When Sc2InAl2N5 in R-3m (+2% uniaxial strain along [0001]) is calculated with DFT-r2SCAN, the softest optical mode frequency at q = 0 (negative if unstable) is 107.4 cm-1.
We ran DFT-PBE on rock-salt sodium bromide in No. 225 (+1% uniaxial strain along [001]) and found that its softest optical mode frequency at q = 0 (negative if unstable) is 114.7 cm-1, its relative permittivity εr (electronic contribution, averaged over directions) is 2.828, its orientationally averaged refractive index in the long-wavelength limit is 1.682 and its optical birefringence (extraordinary minus ordinary) is 0.000. Measurements on unstrained NaBr (Fm-3m) find an electronic permittivity of 2.6 and a refractive index of 1.613 (long-wavelength limit, n infinity).
We ran EAM (force field) on Co2Ag in P-3m1 and found that its softest optical mode frequency at q = 0 (negative if unstable) is 81.68 cm-1.
When zirconium germanate in No. 65 is calculated with DFT-PBEsol, the softest optical mode frequency at q = 0 (negative if unstable) is 122.6 cm-1 and the relative permittivity εr (electronic contribution, averaged over directions) is 4.936.
We ran MACE-MPA-0 (machine-learned potential) on Ru₃Pd₃GeSi₂ in No. 174 and found that its softest optical mode frequency at q = 0 (negative if unstable) is 75.75 cm-1.
We ran DFT-r2SCAN on a 2D sheet of Bi₂Te₂S and found that its softest optical mode frequency at q = 0 (negative if unstable) is 33.75 cm-1.
When nickel disilicide in No. 225 (+1.5% biaxial strain in the (001) plane) is calculated with PET-MAD-S 1.6 (machine-learned potential), the softest optical mode frequency at q = 0 (negative if unstable) is 304.7 cm-1.
When Li2HgSiTe4 in I-42m is calculated with SevenNet-0 (machine-learned potential), the softest optical mode frequency at q = 0 (negative if unstable) is 35.89 cm-1.